DFT results

PET-OMAD-S (machine-learned potential) gives La2Pd3CuGa4 (space group P-4m2) (-0.8% uniaxial strain along [100]) an energy relative to the unstrained cell of 0.098 meV/atom and a uniaxial stress, positive in tension of -0.223 GPa.
DFT-PBEsol predicts that W2NbAl5 (space group I4/mmm, No. 139) (on the lattice of Ti2NbAl5) has an elastic constant C33 of 232.6 GPa, an elastic constant C44 of 98.21 GPa and a Poisson's ratio (Hill average) of 0.333.
DFT-PBEsol gives MgVO3 (space group R-3, No. 148) (no spin) a volume of 10 Å³/atom. Experimentally, MgVO3 (Cmmm) has a volume of 13.88 Å³/atom (diffraction).
DFT-PBEsol predicts that Mg2AsP7 (space group P1) (remark: doubtful: the gap is so narrow that the bands may be inverted) has an electron effective mass of 0.37 m_e.
SCAN predicts that GaAl4As4Sb (space group I-4m2, No. 119) has a formation energy of -0.5 eV/atom.
rMS-RPBEl gives NdCuSn3 (space group I4mm, No. 107) (remark: not the ground state) a magnetic moment of 0.7 μB/atom.
DFT-PBEsol predicts that In4GaN4Bi (space group R3m) has a density of states within about 0.2 eV of the Fermi level of 0.129 states/eV per atom.
SevenNet-l3i5 (machine-learned potential) gives Cs2PdF3I (space group Amm2, No. 38) a volume of 29 Å³/atom.